DFT results

Formula & Symmetry & Functional & Bulk modulus [GPa] & lab value \\
\hline
monoclinic BaZrSn2O7 & C2 & SevenNet-0 (machine-learned potential) & 70 & - \\
Zr2InC MAX phase & - & GGA-PBEsol & 129 & bulk modulus = 127 GPa (211 MAX phase, hexagonal, powder, high-pressure XRD in DAC) \\